BiI3 (P-3): calculated and measured properties

### Lattice constant a
| source | value | notes |
|---|---|---|
| PBE+D3(BJ) | 7.502 Å | calculated |
| lab | 7.498 Å | diffraction |

### Volume
| source | value | notes |
|---|---|---|
| PBE+D3(BJ) | 45.12 Å³/atom | calculated |
| PET-OMat-S+D3(BJ) (machine-learned potential) | 45.13 Å³/atom | calculated |
| PET-OMAD-S+D3(BJ) (machine-learned potential) | 40.49 Å³/atom | calculated |
| lab | 41.94 Å³/atom | diffraction |

### Lattice constant c
| source | value | notes |
|---|---|---|
| PBE+D3(BJ) | 22.21 Å | calculated |
| lab | 20.676 Å | diffraction |